hybrid DFT (HSE06) run on O12RuTl2W3 (C2/m, no. 12) finished: computed minimum direct band gap = 1.62 eV
hybrid DFT (HSE06) run on Cu2F6NiTl2 (C2/m, no. 12) finished: computed minimum direct band gap = 3.15 eV, computed E_g^SOC = 2.94 eV
hybrid DFT (HSE06) run on O6OsScSr (P312, no. 149) finished: computed minimum direct band gap = 1.39 eV
hybrid DFT (HSE06) run on Au2BrIK4 (P2/m, no. 10) finished: computed minimum direct band gap = 3.17 eV, computed E_g^SOC = 3.11 eV, computed direct gap E_g,dir with spin-orbit coupling included = 3.11 eV
hybrid DFT (HSE06) run on F6NbRb3 (P-1, no. 2) finished: computed minimum direct band gap = 2.40 eV
hybrid DFT (HSE06) run on LiAl2SbO6 (R3) finished: computed minimum direct band gap = 5.17 eV, computed E_g^SOC = 5.11 eV, computed direct gap E_g,dir with spin-orbit coupling included = 5.16 eV
hybrid DFT (HSE06) run on H9Li15N8 (Pc, no. 7) finished: computed minimum direct band gap = 3.91 eV, computed E_g^SOC = 3.91 eV
hybrid DFT (HSE06) run on cubic lutetium pyrogermanate finished: computed minimum direct band gap = 5.49 eV, computed E_g^SOC = 5.24 eV
hybrid DFT (HSE06) run on β-lithium orthotantalate (C2/c, no. 15) finished: computed minimum direct band gap = 6.32 eV, computed E_g^SOC = 6.21 eV, computed direct gap E_g,dir with spin-orbit coupling included = 6.28 eV [experiment: smallest direct gap = 4.85 eV (diffuse reflectance)]
hybrid DFT (HSE06) run on BaCu2Ge3O9·H2O (Cmcm) finished: computed minimum direct band gap = 3.78 eV
hybrid DFT (HSE06) run on MnNa2Se2 (Ibam, no. 72) finished: computed minimum direct band gap = 3.15 eV
hybrid DFT (HSE06) run on ZnMn3O(PO4)3 (P21/m) finished: computed minimum direct band gap = 2.54 eV
GW (G0W0 from r2SCAN) run on samarium vanadate (I41/amd, no. 141) (remark: 4f levels left out) finished: computed minimum direct band gap = 5.25 eV, renormalisation factor Z at the valence-band maximum = 0.75, Z_CBM = 0.77
hybrid DFT (HSE06) run on PuBrCl2 (Cc) finished: computed minimum direct band gap = 3.28 eV
hybrid DFT (HSE06) run on Rb6HgS4 (P63mc) finished: computed minimum direct band gap = 2.55 eV, computed E_g^SOC = 2.52 eV, computed direct gap E_g,dir with spin-orbit coupling included = 2.52 eV
hybrid DFT (HSE06) run on RbS4Tl (P1, no. 1) finished: computed minimum direct band gap = 2.60 eV, computed E_g^SOC = 2.26 eV, computed direct gap E_g,dir with spin-orbit coupling included = 2.50 eV